DFT results

## CuAgS4O10 (space group P-1), at the lattice parameters of CuAgSe4O10
r2SCAN+D3(BJ) results
net magnetic moment: 0.00 μB/atom

## monoclinic nickel tungstate, (100) plane strained biaxially by +1.5%
PBEsol results
remark: not the ground state; without LO-TO splitting
highest zone-center phonon frequency: 823 cm-1
experiment: unstrained NiWO4 (monoclinic wolframite, P2/c): highest zone-centre phonon = 892 cm⁻¹ (single crystal, 300 K, polarized Raman scattering)